Calculated properties

Compound  Space group  System  Method  Remark  Result  observed
Cu3AsS4  P-43m  -  r²SCAN  -  minimum over directions of the phonon-limited resistivity ρ at 300 K (r2SCAN, with SOC correction if any) 71.96 uOhm cm  -
Er2SI2  R-3m  -  rev-vdW-DF2  -  density 7.22 g/cm^3; E_hull (compound itself excluded from the hull) -66 meV atom⁻¹; N(EF) 0.26 per eV per atom  -
Ti2ZnN MAX phase  -  -  r²SCAN  -  density 5.59 g/cm^3; E_hull (compound itself excluded from the hull) 38 meV atom⁻¹; cohesion energy 5.04 eV/atom; N(EF) 0.47 per eV per atom  -
TaBO4  I41/amd  -  strained cells' levels (r2SCAN, without spin-orbit coupling)  -  hole deformation potential 0.9 eV  -
(001)-oriented Sc4TiN4 surface  I4/m  -  r²SCAN  -  vacuum work function 2.76 eV  -
Sc4AsTe3  Cmmm  -  r²SCAN  -  magnetization M 0.00 Bohr magnetons per atom  -
pyrochlore Lu2Sn2O7  -  -  r2SCAN, at 300 K with vibrations  -  mean atomic volume at T = 300 K (r²SCAN, lattice vibrations included) 12.57 Å³/atom  -
Na2GeS3  P2_1/c  -  a photodiode's simulation (drift-diffusion, with HSE06's gap and AMSET on r2SCAN's bands)  for evenly absorbed light, since the calculation absorbs none  photodiode f_3dB 0.80 GHz; saturation photocurrent per unit area 173.1 A/cm²  -
SiTe2  P-3m1  -  Eliashberg theory (on r2SCAN's linear response, with PBEsol's spin-orbit correction)  relaxed again to a c axis 8% longer than its try's  Sommerfeld constant from r2SCAN with any spin-orbit coupling correction included 6.17 mJ/(mol K²); Tc (anisotropic Eliashberg, r2SCAN, any SOC correction included) 4.3 K; electron-phonon coupling constant λ 0.79; isotropic Eliashberg Tc (r2SCAN, SOC-corrected where applicable) 3.9 K  -
YCu4P3  P4/nmm  -  r²SCAN  -  magnetization M 0.00 Bohr magnetons per atom  -
ilmenite TiSnO3  -  -  strained cells' levels (r2SCAN, without spin-orbit coupling)  -  hole deformation potential 3.9 eV  -
HfZrMo2  Fm-3m  -  r²SCAN  -  rms group velocity of electrons at the Fermi energy 5.03 10⁵ m/s; plasma frequency for light polarized along a 7.90 eV; plasma frequency ωp along b 7.90 eV; Drude plasma frequency for E ∥ c 7.90 eV  -
AlTa3N4  Pm-3m  -  r²SCAN  -  ⟨ε2^inter⟩ (λ = 800–2500 nm) 36.3; mean absorption cross section per unit volume of a small sphere in water at wavelengths from 700 to 1350 nm 0.79 μm² per μm³; mean absorption cross section per unit volume of a small sphere in water at wavelengths from 400 to 700 nm 16.6 μm² per μm³  -
TlGaO2  Ima2  -  r2SCANh  without LO-TO splitting  top zone-centre optical mode 788 cm-1  -
Mg2In7  C2/m  -  r²SCAN  -  magnetization M 0.00 Bohr magnetons per atom  -
CuIn2AsS2  I-4m2  -  r²SCAN  -  phonon mean free path at 50% cumulative lattice thermal conductivity at 300 K (BTE, r2SCAN) 113.6 nm; four-phonon contribution to the total scattering rate of heat-carrying phonons at 300 K (r2SCAN) 19.2 %  -
Sr3Si9B36C  R3m  -  r²SCAN  -  atomic volume 10.3 Å³/atom  -
CdIn2Se2S2  F-43m  -  r2SCAN+rVV10  -  shear modulus G 21 GPa; tensile modulus 57 GPa  -
Sn2OF5  C2/m  -  r2SCAN with independent particles and HSE06's gap, at 589 nm  -  birefringence at 589 nm (if below the direct band gap) 0.066; index of refraction at λ = 589 nm (if hν is below the direct bandgap) 1.71  -
Pd(HF2)F4  C2/m  -  r²SCAN  -  formation energy from the elements -1.25 eV/atom  -
tetradymite-type Bi2Te2Se  -  -  r2SCAN+D4  -  lattice contribution to the thermal conductivity along a at 300 K (Boltzmann transport, r2SCAN functional) 2.39 W/m·K; κL along b at 300 K (r2SCAN, phonon BTE) 2.39 W/m·K; lattice contribution to the c-axis thermal conductivity at 300 K from Boltzmann transport theory at the r2SCAN level 0.65 W/m·K; four-phonon scattering rate of heat-carrying phonons normalized to their total rate at 300 K (Boltzmann equation, r2SCAN functional) 8.0 %; phonon mean free path at 50% cumulative lattice thermal conductivity at 300 K (BTE, r2SCAN) 44.7 nm; lattice contribution to the thermal conductivity at 300 K (directional average, single isotope per element, r2SCAN + BTE) 1.82 W/m·K  thermal conductivity = 1.26 W/(m K) (in the basal plane, 300 K, less the electrons' part, lattice part), thermal conductivity = 0.013 W/(cm K) (300 K, lattice part, n-type)
Si2Te3  P-31m  -  r2SCAN+D4  -  atomic volume 28.5 Å³/atom  -
In7AlP8  F-43m  -  HSE  -  calculated band gap Eg 1.70 eV  -
Zr4N3  C2/m  -  r²SCAN  -  r2SCAN superconducting gap anisotropy on the Fermi surface 48 %; r2SCAN superconducting coherence length in the clean limit 398 nm; London magnetic penetration depth of the defect-free crystal 60 nm; λep⟨(ħω)²⟩ with the r²SCAN functional 612 meV²; α²F-weighted log-average phonon energy from r2SCAN 27.8 meV  -
NaLiAs2S4  P1  -  r2SCAN+rVV10  -  density 3.02 g/cm^3; E_hull (compound itself excluded from the hull) 6 meV atom⁻¹; cohesion energy 3.36 eV/atom  -
Ta2Cr2C3  R-3m  -  GGA-PBEsol  -  bulk modulus 283 GPa  -
purple plague (AuAl2)  Fm-3m  -  r²SCAN  -  minimum over directions of the r2SCAN phonon-limited resistivity ρ at 300 K 6.01 uOhm cm  -
(010)-oriented perovskite CaNbO3 surface  -  -  r²SCAN  -  E_surf 1.34 J/m2  -
Zr6CN2  P4_2/mnm  -  r2SCAN, from the optical spectrum  -  conduction-electron plasma energy 3.12 eV  -
Gd4Mo4O11  Pbam  -  r²SCAN  -  atomic volume 13.0 Å³/atom  volume = 12.93 Å³/atom (293 K, diffraction)
Cs2SnP2  Ibam  gap: HSE06, wavelength: 589, thickness: 500  r2SCAN with independent particles and HSE06's gap, at long wavelengths  -  long-wavelength refractive index (IPA) 2.40; Δn(ω→0) in the IPA 0.269  -
RaGe4O9  P321  -  HSE  -  formation energy from the elements -1.96 eV/atom  -